| formula | symmetry | measured | theory | remark | result |
|---|---|---|---|---|---|
| ordered Na<sub>0.625</sub>Li<sub>0.375</sub>NbO<sub>3</sub> | R-3 | - | a symmetry test for piezoelectricity | - | largest harvesting figure e31,f²/ε 0.0 GPa; hydrostatic piezoelectric coefficient 0.0 pC/N; largest piezoelectric shear coefficient 0.0 pC/N; largest coupling of a shear thickness vibration 0.0 % |
| CaYTl<sub>2</sub> | Fm-3m | - | r2SCAN | - | density 8.04 g/cm³; energy above competing phases 30 meV/atom; cohesive energy 3.07 eV/atom; states at Fermi level 0.53 per eV per atom |
| CaIn4Pb4 | I4/mmm | - | r2SCAN | - | volume 29.0 Å³/atom |
| o-LiMnO<sub>2</sub> | - | volume 9.26 Å³/atom (diffraction) | r2SCAN+U | - | volume 9.2 Å³/atom |
| SrZnGe | P63/mmc | - | r2SCAN | - | volume 24.4 Å³/atom |
| Ca<sub>3</sub>GeS<sub>4</sub> | R3m | - | HSE06 | - | calculated least direct gap 1.54 eV |
| RbZrCl<sub>5</sub> | C2/m | - | r2SCAN+rVV10 | - | net magnetic moment 0.00 μB/atom |
| Sr2SiAs2F2 | P-4m2 | - | r2SCAN+rVV10 | - | calculated Kane energy of the transition across the least direct gap 0.45 eV; calculated height of the onset of absorption above the band gap 0.27 eV |
| Ni<sub>4</sub>Be<sub>3</sub>Si<sub>3</sub> | P3m1 | - | r2SCAN | - | phonon-limited resistivity at 300 K along the best direction in r2SCAN 6.51 μΩ cm; ratio of the highest to the lowest resistivity by direction in r2SCAN 2.17; phonon-limited resistivity at 77 K by Ziman's formula in r2SCAN 0.57 μΩ cm; rise of the phonon-limited resistivity with temperature at 300 K 0.435 % per K; Drude lifetime of the electrons at 300 K in r2SCAN 22.8 fs; plasma energy in r2SCAN 5.20 eV |
| mixed-valence perovskite CsAuBr3 | - | - | r2SCAN+rVV10 with independent particles and HSE06's gap, where absorption reaches 1 per μm | by direct transitions alone, 0.05 eV above the indirect gap | photon energy at which absorption reaches 1 per μm 0.79 eV |
| Zn3BeTe4 | R3m | - | r2SCAN+rVV10 | - | calculated Kane energy of the transition across the least direct gap 8.83 eV; calculated height of the onset of absorption above the band gap 0.10 eV |
| Th<sub>2</sub>Rh | I4/mcm | - | r2SCAN+rVV10 | - | net magnetic moment 0.00 μB/atom |